Computed values

Q: What does r2SCAN give for Nb<sub>5</sub>B<sub>3</sub> (space group P2/m)?
A: The volume is 13 Å³/atom.

Task: estimate the r2SCAN+rVV10 result for Ag2TeO2 (space group P21).
Answer: volume 16 Å³/atom

Q: What does r2SCAN give for Cu<sub>2</sub>NiIn (space group R3m) (non-spin-polarized)?
A: The volume is 14 Å³/atom.

Task: estimate the r2SCAN result for Ba<sub>4</sub>CaGe (space group P4/nmm).
Answer: volume 49 Å³/atom

Task: estimate the r2SCAN result for Sc<sub>3</sub>Ge<sub>2</sub> (space group P4/mbm).
Answer: volume 20 Å³/atom

Q: What does r2SCAN give for Ta<sub>2</sub>IrSi (space group P4<sub>2</sub>/n)?
A: The volume is 16 Å³/atom.

Task: estimate the r2SCAN result for TaSiN3 (space group C2/m).
Answer: volume 11 Å³/atom

Task: estimate the r2SCAN+rVV10 result for AuSb2Xe2F12 (space group P-1).
Answer: volume 18 Å³/atom

Q: What does r2SCAN give for V<sub>11</sub>MnCN<sub>5</sub>H<sub>2</sub> (space group Cm)?
A: The volume is 9 Å³/atom.

Task: estimate the r2SCAN result for GaSi<sub>3</sub> (space group P-3m1).
Answer: volume 20 Å³/atom

Task: estimate the r2SCAN result for Ba<sub>2</sub>Mg<sub>3</sub>O<sub>5</sub> (space group Cmcm).
Answer: volume 14 Å³/atom

Task: estimate the r2SCAN result for ruthenium tetraoxide (RuO<sub>4</sub>) (space group C2/c) (non-spin-polarized).
Answer: volume 16 Å³/atom

Task: estimate the r2SCAN result for Heusler Ni<sub>2</sub>ZrGa.
Answer: volume 14 Å³/atom
When it is measured, the volume is 14.21 Å³/atom (diffraction).

Q: What does r2SCAN give for SrGePN<sub>3</sub> (space group C2)?
A: The volume is 14 Å³/atom.

Task: estimate the r2SCAN+rVV10 result for wurtzite beryllium selenide.
Answer: volume 17 Å³/atom

Task: estimate the r2SCAN result for Nb3CoC3 (space group P4/mmm).
Answer: volume 11 Å³/atom

Q: What does r2SCAN+U give for LaMnHfO<sub>5</sub> (space group P2<sub>1</sub>/c)?
A: The volume is 12 Å³/atom.

Q: What does HSE06 give for double perovskite Sr<sub>2</sub>MgOsO<sub>6</sub>?
A: The volume is 12 Å³/atom.

Task: estimate the PBEsol result for LuFeCuGe<sub>2</sub> (space group I-4m2).
Answer: volume 16 Å³/atom

Task: estimate the r2SCAN result for Au2RuO3 (space group P6/mmm).
Answer: volume 15 Å³/atom

Task: estimate the r2SCAN result for TiBN<sub>2</sub> (space group Pmc2<sub>1</sub>).
Answer: volume 9 Å³/atom

Q: What does r2SCAN give for Fe<sub>6</sub>IrO<sub>12</sub> (space group R-3)?
A: The volume is 10 Å³/atom.

Task: estimate the r2SCAN result for BaHfTe<sub>2</sub> (space group Cmcm).
Answer: volume 36 Å³/atom

Task: estimate the r2SCAN+rVV10 result for YNbPd<sub>2</sub>Se<sub>5</sub> (space group P1).
Answer: volume 23 Å³/atom

Q: What does HSE06 give for NiGe2O5 (space group P-1)?
A: The volume is 10 Å³/atom.

Task: estimate the r2SCAN+rVV10 result for Cr<sub>2</sub>Se<sub>2</sub>IBr (space group Pm).
Answer: volume 25 Å³/atom

Task: estimate the r2SCAN result for BaBe<sub>5</sub>P<sub>4</sub> (space group I-4).
Answer: volume 15 Å³/atom

Q: What does r2SCAN+U give for BaNiInO4 (space group R-3)?
A: The volume is 13 Å³/atom.

Q: What does r2SCAN give for CeSi<sub>2</sub>O<sub>6</sub> (space group P-31m)?
A: The volume is 10 Å³/atom.

Task: estimate the r2SCAN result for CuSc<sub>2</sub>TaN<sub>4</sub> (space group P2<sub>1</sub>/m).
Answer: volume 11 Å³/atom

Q: What does r2SCAN+rVV10 give for Ti<sub>2</sub>SnO<sub>6</sub> (space group P-31m)?
A: The volume is 11 Å³/atom.

Task: estimate the r2SCAN+U result for Mg<sub>3</sub>Mn<sub>2</sub>O<sub>5</sub> (space group R-3m).
Answer: volume 10 Å³/atom